## molybdenum manganese germanide (MoMn3Ge4) [R3]
MACE-MPA-0 (machine-learned potential) results
formation energy: -0.16 eV/atom

## magnesium zinc oxide (MgZn2O3) [P3m1]
HSE06@PBE results
calculated smallest direct gap: 3.050 eV
expt.: MgZn2O3 (alloy, P63mc): band gap = 3.99 eV (film, optical transmission)

## Rb2PbPBr [Cmmm]
DFT (PBE) results
formation energy: -0.58 eV/atom

## CrHfCN [P4/mmm]
DFT (PBEsol) results
density of states within about 0.2 eV of the Fermi level: 0.463 states/eV per atom
mean Fermi velocity: 3.924 10⁵ m/s
spin polarisation near the Fermi level: 47.69 %
largest spin moment on one atom: 2.093 μB